Q: What does DFT-PBEsol give for monoclinic Y2Mn2CSi2 [C2/m] (at 1.5 GPa) (remark: without LO-TO splitting)?
A: The highest Γ-point phonon frequency is 762 cm-1.

Q: What does GFN1-xTB (tight binding) give for orthorhombic PbSi3CGe3 [Pmm2] (+2.4% biaxial strain in the (100) plane) (remark: without LO-TO splitting)?
A: The highest Γ-point phonon frequency is 702 cm-1.

Q: What does DFT-HSE06 give for tetragonal InGa2AlP4 [P-42m] (remark: without LO-TO splitting)?
A: The highest Γ-point phonon frequency is 425 cm-1.

Q: What does DFT-HSE06 give for orthorhombic ordered NbAs0.125P0.875 [Cmm2] (at 12 GPa) (remark: doubtful)?
A: The theoretical minimum direct energy gap is 0.254 eV.

Q: What does DFT-r2SCAN give for monoclinic Ca3Mg3Ag2Au4 [Cm]?
A: The formation enthalpy is -0.5 eV atom⁻¹.

Q: What does DFT-PBEsol give for orthorhombic gallium oxide [Pbcn] (+1% biaxial strain in the (010) plane, other dimensions held) (remark: without LO-TO splitting)?
A: The highest Γ-point phonon frequency is 686 cm-1.
As measured, unstrained Ga2O3 (β, C2/m) has a highest zone-centre phonon of 766.7 cm⁻¹ (298 K, Ag(10), highest Raman-active mode).

Task: estimate the DFT-r2SCAN result for rhombohedral InGa5BP7 [R3m].
Answer: average volume per atom 20 Å³/atom

Q: What does DFT-r2SCAN give for Cd2Ni3Si [R-3m]?
A: The unit-cell edge length a is 5.067 angstrom, the cell length c is 10.96 angstrom, the ρ_calc is 8.772 g/cc and the mean nearest-neighbour (NN) spacing is 2.464 angstrom.

Q: What does SevenNet-0 (machine-learned potential) give for tetragonal ErSeF [P4/nmm]?
A: The average volume per atom is 18 Å³/atom.
Measurements on ErSeF (Pnma) find a volume of 21.06 Å³/atom (diffraction).

Task: estimate the DFT-HSE06 result for tetragonal In2GaP3 [I-4m2] (at 2 GPa).
Answer: theoretical minimum direct energy gap 1.788 eV

Task: estimate the DFT-PBEsol result for orthorhombic Tl2Au2Se3S [Amm2] (+1.2% uniaxial strain along [010]) (remark: without LO-TO splitting).
Answer: highest Γ-point phonon frequency 304 cm-1

Task: estimate the DFT-r2SCAN result for Sc2LiCuO4 [R-3m] (1 + 1 superlattice) (remark: doubtful).
Answer: conduction-band effective mass 0.80 m₀

Task: estimate the DFT-PBEsol result for monoclinic Ba2La2Ag2SeS5 [Cm].
Answer: elastic Debye temperature θD 236.5 K

Q: What does DFT-r2SCAN give for Ba2CuAu [R3m]?
A: The ρph(300 K) in the ab plane is 35.41 uOhm cm, the phonon contribution to the c-axis resistivity at 300 K is 32.03 uOhm cm, the electron-phonon coupling constant λ is 0.154 and the electron mean free path at 300 K is 11.54 nm.

Q: What does HSE06+BSE give for monoclinic ordered Ge0.75Si0.25O2 [C2/m]?
A: The refractive index at 589 nm including excitonic effects is 1.959.

Q: What does DFT-HSE06 give for Sc4In2C [I4/mmm] (on the lattice of Sc4In2O)?
A: The theoretical band gap is 0.0 eV.

Task: estimate the r2SCAN+D3(BJ)-ATM result for tetragonal CsNaPdH2 [I4mm] (-0.75% biaxial strain in the (001) plane).
Answer: average volume per atom 22 Å³/atom

Task: estimate the DFT-r2SCAN result for RhPdNi2Ge2 [P4mm].
Answer: unit-cell edge length a 3.557 angstrom, cell length c 6.242 angstrom, ρ_calc 9.922 g/cc, mean nearest-neighbour (NN) spacing 2.391 angstrom and mean Pd–neighbor distance (13 nearest neighbors) 2.814 angstrom

Task: estimate the DFT-PBEsol result for Ba3BeN2O [P4/mmm] (remark: doubtful: two programs disagree under PBEsol).
Answer: lowest zone-centre optic mode frequency (negative when imaginary) -25.39 cm-1

Task: estimate the DFT-HSE06 result for orthorhombic Mg2Zn2S3Te [Cmmm] (on the lattice of Mg2Cd2S3Te) (remark: without LO-TO splitting).
Answer: highest Γ-point phonon frequency 261 cm-1

Task: estimate the MS0 result for tetragonal ZrTiNi2Ge4 [P4mm] (at 5 GPa).
Answer: DOS within ~0.2 eV of EF 0.633 states/eV per atom

Task: estimate the HSE06+D3(BJ) result for trigonal GeZr4S3Se7 [P3m1].
Answer: theoretical band gap 0.3 eV

Task: estimate the PET-OMat-S+D3(BJ) (machine-learned potential) result for LiTiRuAs [F-43m].
Answer: formation enthalpy -0.7 eV atom⁻¹

Q: What does HISS give for rhombohedral Cd4SSe2Te [R3m] (+2% biaxial strain in the (10-10) plane)?
A: The theoretical band gap is 0.9 eV.

Task: estimate the DFT-PBEsol result for tetragonal MgAg2Sn [P4/mmm] (remark: without LO-TO splitting).
Answer: highest Γ-point phonon frequency 228 cm-1

Task: estimate the BEEF-vdW result for tetragonal Sc2HfCu [P4/mmm] (-0.5% uniaxial strain along [001]).
Answer: lowest zone-centre optic mode frequency (negative when imaginary) 102.8 cm-1

Q: What does DFT (LDA) give for α-rhombohedral boron (+2.4% biaxial strain in the (0001) plane)?
A: The energy relative to the unstrained structure is 13.84 meV per atom and the average in-plane stress (σxx + σyy)/2 (tensile > 0) is 12.60 GPa.

Task: estimate the DFT (LDA) result for trigonal Ga2Al2N3As [P3m1] (at 5 GPa).
Answer: average volume per atom 12 Å³/atom

Task: estimate the AM05+SOC result for Mn3Si [Fm-3m] (-3.6% uniaxial strain along [001]).
Answer: magnetic moment 0.3 μB per atom

Task: estimate the r2SCAN+rVV10 result for triclinic MoN2F4 [P-1] (remark: doubtful).
Answer: conduction-band effective mass 6.15 m₀

Q: What does DFT-HSE06 give for rhombohedral MgLu2HfO6 [R-3]?
A: The average volume per atom is 13 Å³/atom.

Task: estimate the mBEEF result for rhombohedral Rb3K2AgSb2 [R-3m].
Answer: theoretical band gap 1.3 eV